DFT results

At the DFT (PBEsol) level, hexagonal Sc₂O₂S (No. 194) shows a volume per atom of 13.3 Å3/atom. In experiments on it, the volume is 13.43 Å³/atom (diffraction).
According to r2SCAN meta-GGA, orthorhombic Ti₄N (titanium nitride) (No. 65) has a N(E) within ~0.2 eV of E_F of 0.581 states/eV per atom.
According to r2SCAN meta-GGA, Na2TiTeO6 (R3) has a static dielectric constant κ of 10.4.
At the r2SCAN meta-GGA level, monoclinic CaAgGaTe₃ (calcium silver gallium telluride) (No. 8) shows a volume per atom of 35.0 Å3/atom.
At the DFT (PBEsol) level, tetragonal BaBe₂N₂ (barium beryllium nitride) (No. 140) (remark: doubtful: two programs disagree under PBEsol) shows an in-plane (⊥ c) coefficient of linear thermal expansion at room temperature of -0.794 ppm/°C.
At the HSE06 hybrid DFT level, tetragonal intermetallic PdPtAgGa (No. 139) (+1% biaxial strain in the (001) plane) shows a N(E) within ~0.2 eV of E_F of 0.221 states/eV per atom, a strain energy of 1.158 meV per atom and an average of the two in-plane principal stresses (tension taken as positive) of 1.379 GPa.
At the r2SCAN meta-GGA level, cubic intermetallic Be₅Cu (No. 216) (on the lattice of Be5Pd) shows an average nearest-neighbor distance ⟨d_NN⟩ of 2.234 Å and a mean distance between the copper site and the 16 closest atoms of 2.505 Å.
At the HSE06 hybrid DFT level, trigonal ordered W₁.₅Mo₀.₅AlC (No. 156) shows a N(E) within ~0.2 eV of E_F of 0.401 states/eV per atom.
According to r2SCAN meta-GGA, rhombohedral ordered In₀.₂Al₀.₈P (No. 160) (+0.5% biaxial strain in the (0001) plane) has an ε_⊥ (normal to the (0001) plane) of -0.256 %.
At the HSE06 hybrid DFT level, L12 TaRh3 (Pm-3m) (+6.75% shear strain between [110] and [001]) shows a N(E) within ~0.2 eV of E_F of 0.349 states/eV per atom, a Fermi velocity averaged over the Fermi surface of 6.882 10⁵ m/s, a strain energy of 42.96 meV per atom and a shearing stress of 14.21 GPa.
According to DFT (PBEsol), IrSbSe (Pmn21) has an arithmetic mean of the Voigt and Reuss shear moduli of 74.72 GPa, an aggregate Young's modulus Y (VRH) of 190.4 GPa, a Hill-averaged Poisson ratio of 0.274, a longitudinal sound speed in the polycrystalline material of 4.760 km/s and a polycrystalline transverse sound velocity of 2.655 km/s.
According to r2SCAN meta-GGA, trigonal Sn₃Ge₈Si (No. 156) has a theoretical energy gap of 0.00 eV.
According to DFT (PBEsol), tetragonal La₂Cr₂O₃Te₂ (No. 139) (remark: not the ground state) has a polycrystalline transverse sound velocity of 2.221 km/s and a Debye temperature Θ_D from the average sound velocity of 279.1 K.
According to WC, hexagonal intermetallic LuAgSn (No. 186) (on the lattice of ScAgSn) has a N(E) within ~0.2 eV of E_F of 0.165 states/eV per atom.
At the r2SCAN meta-GGA level, ThCr2Si2-type BaRh₂As₂ shows a volume per atom of 21.4 Å3/atom.
At the r2SCAN meta-GGA level, rhombohedral AgInSe₂ (silver indium selenide) (No. 166) (+1.5% biaxial strain in the (11-20) plane) shows a N(E) within ~0.2 eV of E_F of 0.195 states/eV per atom, a Fermi velocity averaged over the Fermi surface of 3.263 10⁵ m/s, a strain energy of 3.213 meV per atom and an average of the two in-plane principal stresses (tension taken as positive) of 1.484 GPa.
According to PET-OMAD-S (machine-learned potential), trigonal Sr₂CaMg₆N₆ (strontium calcium magnesium nitride) (No. 162) has a volume per atom of 13.9 Å3/atom.
According to GAM, MgCdHg4Te6 (P3m1) (+1.5% biaxial strain in the (0001) plane) has a volume per atom of 39.5 Å3/atom.
According to r2SCAN meta-GGA, CaCuO2 (P4/mmm) (+3% biaxial strain in the (100) plane) has a lattice parameter c of 3.259 Å, a ρ of 4.642 g/cm^3, an average nearest-neighbor distance ⟨d_NN⟩ of 2.059 Å, a shortest Cu–neighbor distance in the first coordination shell of 1.885 Å, a longest Cu–neighbour distance in the first coordination sphere of 1.974 Å and an ε_⊥ (normal to the (100) plane) of -1.645 %. Experimentally, unstrained CaCuO2 (P4/mmm) has a = 3.853, c = 3.177 Å (powder).
At the HSE06 hybrid DFT level, FeB-type TiSi (Pnma) shows a N(E) within ~0.2 eV of E_F of 0.190 states/eV per atom.
At the r2SCAN meta-GGA level, monoclinic CsRbLi₂HfSe₄ (No. 3) shows a volume per atom of 31.2 Å3/atom.
At the r2SCAN meta-GGA level, Rb4HgSb2 (R-3m) shows a theoretical lowest direct band-gap energy E_dir of 1.170 eV.
According to LDA (VWN), tetragonal intermetallic Mg₄RhCu (No. 97) has a N(E) within ~0.2 eV of E_F of 0.243 states/eV per atom.
At the r2SCAN meta-GGA level, monoclinic Ba₃Sr₃As₂PBr₃ (No. 8) shows a ρ of 4.257 g/cm^3, an average nearest-neighbor distance ⟨d_NN⟩ of 3.167 Å, a cell length a of 8.030 Å, a b-axis lattice constant of 13.91 Å, a lattice parameter c of 8.108 Å and a β angle of the conventional unit cell of 109.3 deg.
According to r2SCAN meta-GGA, rhombohedral intermetallic GaAuBi₂ (No. 160) has a minimum optical phonon frequency ω_min at the Γ point (imaginary modes negative) of 24.86 1/cm.
According to WC, BaSr2FeO5 (Immm) (remark: doubtful) has a volume per atom of 14.3 Å3/atom.
According to HISS, orthorhombic Y₄OS₃ (No. 65) has a theoretical energy gap of 0.00 eV.
At the DFT (PBEsol) level, orthorhombic intermetallic FeNi₅ (No. 65) shows a volume per atom of 10.5 Å3/atom.
At the OFR2 level, KNa2P (R3m) shows a volume per atom of 29.2 Å3/atom.
According to HSE06+D3(BJ), pyrophyllite dehydroxylate (Al₂Si₄O₁₁) has a theoretical energy gap of 6.18 eV.
At the HSE06 hybrid DFT level, MoNiCu2 (P4mm) shows a minimum optical phonon frequency ω_min at the Γ point (imaginary modes negative) of 126.6 1/cm.
At the MACE-MPA-0 (machine-learned potential) level, trigonal Ca₂Au₂PBi (No. 156) (at 4 GPa) (remark: without LO-TO splitting) shows a highest phonon wavenumber at q = 0 (without LO–TO splitting) of 209 1/cm.